First-principles data

Q: What does DFT-PBEsol give for AlY2Si (Amm2)?
A: The volume is 22.8 Å³/atom.

Q: What does DFT-PBEsol give for ilmenite NiTiO3 (R-3) (-2% uniaxial strain along [0001])?
A: The calculated band gap is 0.75 eV.

Q: What does MACE-MPA-0 (machine-learned potential) give for FeCr3Mo2 (R-3m)?
A: The volume is 13.0 Å³/atom.

Task: estimate the rev-vdW-DF2 result for Mo2Se3Te (P-6m2).
Answer: calculated band gap 0.48 eV
In experiments on Mo2Se3Te (alloy, P63/mmc), the optical gap is 1.42 eV (1 layer, photoluminescence peak).

Task: estimate the SevenNet-l3i5 (machine-learned potential) result for NbPd2 (Immm) (at 6 GPa).
Answer: volume 15.6 Å³/atom

Q: What does DFT-PBEsol give for Zn4Rh4MgLi3 (Cm)?
A: The calculated band gap is 0.00 eV.

Q: What does PBEsol+DMFT give for Co4Fe3Pd (P-6m2)?
A: The largest long-lived d-shell local moment in the paramagnetic state is 1.748 Bohr magnetons, the largest instantaneous d-electron local moment is 2.370 Bohr magnetons and the quasiparticle mass renormalization is 2.927.

Q: What does DFT-r2SCAN give for AlBa2SiP (P21/m)?
A: The calculated lowest direct bandgap is 0.616 eV.

Task: estimate the DFT-r2SCAN result for AlScLa2O6 (I4/m).
Answer: lattice constant a 5.524 Å, lattice parameter c 7.884 Å, volumetric mass density 6.154 g cm⁻³ and average nearest-neighbour interatomic distance 2.037 Å

Task: estimate the DFT-HSE06 result for Sn2Ge5Te7 (R-3m) (+2% uniaxial strain along [0001]) (remark: doubtful: the gap is so narrow that the bands may be crossed or inverted).
Answer: calculated lowest direct bandgap 0.351 eV

Q: What does WC give for Zn5CdS6 (R3) (+4.5% axial strain along [11-20] at fixed cross-section)?
A: The electron effective mass is 0.15 m₀.

Task: estimate the WC result for Pt2CuZn (I4/mmm).
Answer: formation enthalpy -0.37 eV atom⁻¹

Q: What does DFT (LDA) give for SnBeLi2Se4 (I-4) (under an applied pressure of 0.5 GPa)?
A: The electron effective mass is 0.27 m₀.

Task: estimate the WC result for TiWNbC3 (P3m1).
Answer: calculated band gap 0.00 eV

Task: estimate the DFT-HSE06 result for PtCo2CrN (P4/mmm).
Answer: density of electronic states g(E) within roughly 0.2 eV on either side of the Fermi level 0.272 states/eV per atom, spin polarization ratio near the Fermi energy -8.01 % and largest on-site spin moment 2.742 Bohr magnetons

Task: estimate the DFT-PBEsol result for α-cristobalite SiO2.
Answer: hole conductivity effective mass (directional harmonic mean) 1.785 m₀